Benchmark for double perovskite Ca3WO6

Highest zone-center phonon (calculated without LO-TO splitting): calculated: PET-OMat-S (machine-learned potential) 769.8 cm⁻¹; HSEsol+SOC 844.4 cm⁻¹; HSE06 830 cm⁻¹; r²SCAN 812 cm⁻¹; r²SCANh 828 cm⁻¹; PBEsol 797.3 cm⁻¹ | measured: 811 cm⁻¹ (powder, Raman); 810 cm⁻¹ (polycrystal, Raman)
Static dielectric constant: calculated: HSE06 26.4; r²SCAN 23.9; r²SCANh 23.4; PBEsol 26.66 | measured: 15.3 (polycrystal, microwave dielectric measurement)
Formation energy: calculated: optB88-vdW -3.134 eV/atom; optB86b-vdW -3.032 eV/atom; PBE0 -2.865 eV/atom; PBE -2.812 eV/atom; PBEsol -2.901 eV/atom; LDA -3.18 eV/atom; r²SCAN+rVV10, corrected for spin-orbit coupling -3.105 eV/atom; HSE06 -2.846 eV/atom; r²SCAN -3.059 eV/atom; RPA, on the r²SCAN structure -3.01 eV/atom; BEEF-vdW, with its ensemble's spread -2.87 eV/atom; rVV10 -3.051 eV/atom; vdW-DF2 -3.208 eV/atom; r²SCAN+rVV10 -3.11 eV/atom | measured: -2933 kJ/mol, or -3.0399 eV/atom (formation enthalpy, 298 K); -2930 kJ/mol, or -3.04 eV/atom (formation enthalpy, 298 K, thermochemical tables)